Simulation summary

Task: estimate the vdW-DF-C09 result for stannite Cu$_{2}$HgGeS$_{4}$ (remark: without LO-TO splitting).
Answer: top zone-centre optical mode 368 1/cm

Q: What does HSE06 give for Lu$_{3}$Zr (Pm$\bar{3}$m, no. 221) (remark: without LO-TO splitting)?
A: The top zone-centre optical mode is 128 1/cm.

Task: estimate the PBEsol result for ordered In$_{0.4}$Ga$_{0.4}$Al$_{0.2}$As (I$\bar{4}$m2, no. 119) (remark: without LO-TO splitting).
Answer: top zone-centre optical mode 358 1/cm

Q: What does r2SCAN give for BaIn$_{2}$ (Imma, no. 74) (ε$_{biax}$ = +1.5% in the (001) plane) (remark: without LO-TO splitting)?
A: The top zone-centre optical mode is 136 1/cm.

Task: estimate the PBEsol result for In2SnGeS4 (P2/m) (remark: without LO-TO splitting).
Answer: top zone-centre optical mode 212 1/cm

Task: estimate the r²SCAN+D3(BJ)-ATM result for cubic AlP (under uniaxial strain of +3.6% in the [111] direction, other dimensions fixed) (remark: without LO-TO splitting).
Answer: top zone-centre optical mode 430 1/cm
As measured, unstrained AlP (F-43m) has a zone-centre TO phonon of 54.6 meV (300 K).

Task: estimate the PET-MAD-S 1.6 (machine-learned potential) result for ordered GaP$_{0.2}$As$_{0.8}$ (I$\bar{4}$m2, no. 119) (ε$_{biax}$ = +1.6% in the (001) plane) (remark: without LO-TO splitting).
Answer: top zone-centre optical mode 341 1/cm

Task: estimate the PET-MAD-S 1.6 (machine-learned potential) result for HfNbRuZn (I4/mmm, no. 139) (remark: doubtful: it relaxed to a cell whose proportions differ from the given one's by over 8%; without LO-TO splitting).
Answer: top zone-centre optical mode 235 1/cm

Q: What does PBEsol give for ordered Na$_{0.5}$Cs$_{0.5}$SrCl$_{3}$ (R3, no. 146) (remark: without LO-TO splitting)?
A: The top zone-centre optical mode is 240 1/cm.

Task: estimate the r2SCAN result for Sc$_{3}$Pt$_{2}$ (P$\bar{3}$m1, no. 164) (remark: without LO-TO splitting).
Answer: top zone-centre optical mode 250 1/cm

Q: What does PBEsol give for TeO$_{2}$ (Fdd2, no. 43) (remark: doubtful: it relaxed to a cell whose proportions differ from the given one's by over 8%; without LO-TO splitting)?
A: The top zone-centre optical mode is 702 1/cm.
As measured, TeO2 (P43212) has a highest zone-centre phonon of 786 cm⁻¹ (single crystal, 85 K, Raman scattering).

Task: estimate the PBEsol result for Ca$_{2}$AlAsO$_{6}$ (Fm$\bar{3}$m, no. 225) (remark: without LO-TO splitting).
Answer: top zone-centre optical mode 866 1/cm

Q: What does PBEsol give for LaYTa$_{2}$O$_{8}$ (P2, no. 3) (ε$_{biax}$ = -2.4% in the (001) plane) (remark: without LO-TO splitting)?
A: The top zone-centre optical mode is 811 1/cm.

Task: estimate the PBEsol result for PtCu$_{3}$Ag$_{2}$ (P$\bar{3}$m1, no. 164) (constrained to the NiCu$_{3}$Ag$_{2}$ lattice) (remark: without LO-TO splitting).
Answer: top zone-centre optical mode 263 1/cm

Task: estimate the PET-OMat-S (machine-learned potential) result for Zn$_{5}$AgSi (P4/mmm, no. 123) (remark: without LO-TO splitting).
Answer: top zone-centre optical mode 263 1/cm

Task: estimate the PBEsol result for CsRb2As (Fm-3m) (remark: without LO-TO splitting).
Answer: top zone-centre optical mode 86 1/cm

Task: estimate the HSE06 result for BaMgAsBr (P4/nmm, no. 129) (ε$_{biax}$ = +1% in the (110) plane) (remark: without LO-TO splitting).
Answer: top zone-centre optical mode 267 1/cm

Q: What does r2SCAN give for Cs2PdF3Cl (Amm2) (remark: without LO-TO splitting)?
A: The top zone-centre optical mode is 500 1/cm.

Task: estimate the r2SCAN result for Ca$_{3}$MgCu$_{2}$ (P4/mmm, no. 123) (ε$_{biax}$ = -1% in the (100) plane) (remark: without LO-TO splitting).
Answer: top zone-centre optical mode 214 1/cm

Task: estimate the PET-OMat-S (machine-learned potential) result for K$_{2}$TiBr$_{4}$Cl$_{2}$ (I4/mmm, no. 139) (remark: without LO-TO splitting).
Answer: top zone-centre optical mode 340 1/cm

Q: What does r2SCAN give for LaNiAl$_{4}$Ge$_{2}$ (R$\bar{3}$m, no. 166) (ε$_{biax}$ = -2% in the (0001) plane) (remark: without LO-TO splitting)?
A: The top zone-centre optical mode is 335 1/cm.

Q: What does PBEsol give for zinc-blende CuI (under an applied pressure of 1 GPa) (remark: without LO-TO splitting)?
A: The top zone-centre optical mode is 153 1/cm.
In experiments on CuI (F-43m) at ambient pressure, the highest zone-centre phonon is 133 cm⁻¹ (single crystal, 80 K, Raman).

Q: What does PBEsol give for ordered HgS$_{0.4}$Se$_{0.4}$Te$_{0.2}$ (I$\bar{4}$m2, no. 119) (remark: without LO-TO splitting)?
A: The top zone-centre optical mode is 243 1/cm.

Task: estimate the r2SCAN result for RbPdH$_{3}$ (P6$_{3}$/mmc, no. 194) (remark: without LO-TO splitting).
Answer: top zone-centre optical mode 1443 1/cm